First-principles data

DFT (LDA) predicts that the Co-Ni-Sn compound Co2NiSn (P4/mmm, #123) has a total magnetic moment per atom of 0.5 μB per atom.

SCAN+rVV10 predicts that the Ni-Au-In compound NiAuIn (Imma, #74) (remark: doubtful: it includes the strain energy of another functional's geometry) has an E_form of -0.2 eV per atom.

RPA@r2SCAN predicts that NaBrF (I4/mmm, #139) has an E_form of -1.9 eV per atom.

DFT (r2SCAN) gives the Ni-Ag-Cu-Ga compound Ni3AgCuGa3 (Pmm2, #25) (ε_biax = -0.75% in the (100) plane) a lattice parameter a of 2.758 angstrom, a lattice parameter b of 7.307 angstrom, a cell length c of 5.125 angstrom, a ρ of 8.947 g/cm^3, a ⟨d_NN⟩ of 2.449 angstrom and a shortest Ga–neighbor distance in the first coordination shell of 2.428 angstrom.

SOGGA11 predicts that the V-Ru compound V7Ru (I4/mmm, #139) (uniaxial strain ∥ [001]: -1.5%) has a density of states within about 0.2 eV of the Fermi energy of 1.242 states/eV per atom, an E_strained − E_unstrained of 2.181 meV/atom and a uniaxial stress (+ tensile, − compressive) of -3.017 GPa.

MACE-MPA-0 (machine-learned potential) gives cobalt germanide (Co7Ge) (Pmm2, #25) an E_form of 0.0 eV per atom.

DFT (r2SCAN) predicts that zinc rhodium telluride (ZnRhTe) (F-43m, #216) (ε_biax = -2.4% in the (110) plane) has a calculated electronic band gap of 0.0 eV.

DFT (LDA) predicts that zirconium chromium antimonide (Zr6CrSb2) (P-62m, #189) has a density of states within about 0.2 eV of the Fermi energy of 0.933 states/eV per atom.

DFT-PBEsol predicts that vanadium molybdenum oxide (V2MoO6) (P-31m, #162) has an average volume per atom of 10 Å3/atom.

DFT-PBEsol gives SnLaSbO6 (P-31m, #162) a calculated electronic band gap of 2.0 eV.

DFT (r2SCAN) predicts that manganese iridium oxide (Mn2IrO4) (Cmmm, #65) has a total magnetic moment per atom of 1.3 μB per atom.

B1WC gives ordered In0.8Al0.2Sb0.8As0.2 (I-4m2, #119) a calculated electronic band gap of 0.4 eV.

PET-OMAD-S (machine-learned potential) gives silver niobium tungsten oxide (AgNbWO6) (P-421m, #113) (remark: without LO-TO splitting) a highest optical phonon frequency at Γ of 930 cm⁻¹.

hybrid DFT (HSE06) predicts that the W-Ru-Ni compound W2Ru5Ni (Amm2, #38) (ε_biax = -1% in the (001) plane) has a calculated electronic band gap of 0.0 eV.

Experiment gives EuOBr (P4/nmm) a volume of 20.57 Å³/atom (diffraction). DFT-PBEsol gives europium(III) oxybromide (EuOBr) (R-3m, #166) an average volume per atom of 22 Å3/atom.

DFT (r2SCAN) gives the Y-Lu-Ru-Ni compound YLu5Ru4Ni2 (I4/mmm, #139) (pressurized to 3 GPa) a (V − V_0)/V_0 of -2.349 %.